Calculated properties

formula  symmetry  case  functional  calculated minimum direct band gap [eV]  experiment
ordered Cd0.5Hg0.5Se0.5Te0.5  P3m1, no. 156  -  HSEsol  0.198  -
ordered Ta1.5Nb0.5O5  Amm2, no. 38  -2.4% biaxial strain in the (001) plane  HSE06@PBE  4.969  -
hafnium tin oxide HfSn3O8  Cmmm, no. 65  -0.5% biaxial strain in the (001) plane  HSE06@PBE  3.371  -
ordered Ga0.5Sc0.5N  P-4m2, no. 115  -  DFT (PBEsol)  2.758  -
ordered In0.25Ga0.5Al0.25As  Cm, no. 8  -  TPSS  0.385  -
Zn3S2Se  Cm  -2.4% uniaxial strain along [100], other dimensions held  HSE06@PBE  2.974  -
lonsdaleite (carbon)  -  -  GW (G0W0@PBE)  6.647  C (Fd-3m): smallest direct gap = 7.3 eV (ultraviolet reflectance with Kramers-Kronig analysis)
In2Ga4ScAlSe12  P1, no. 1  -1.5% biaxial strain in the (010) plane  PBEsol0  2.171  -